First-principles data

GaAl$_{2}$N$_{3}$ [P6$_{3}$mc, hexagonal] was studied in r²SCAN, where its wavenumber of the lowest-lying optical phonon at the Brillouin zone centre (negative if imaginary) equals 92.62 cm-1, its average electronic part of the relative permittivity equals 4.565, its long-wavelength index of refraction (isotropic average) equals 2.136 and its signed birefringence (n$_{ε}$ − n$_{ω}$) equals 0.037. When GaAl2N3 (alloy, P63mc) is measured, the refractive index is 2.211 (film, along c, prism coupling at 632.8 nm).